Cs2CoSiO4 (Cmc21): theory against experiment

Volume: expt.: 18.46 Å³/atom (diffraction) | calculated: hybrid DFT (HSE06) 18.91 Å³/atom; PBE+U 19.43 Å³/atom; DFT-PBE 19.33 Å³/atom; r²SCAN+U 18.57 Å³/atom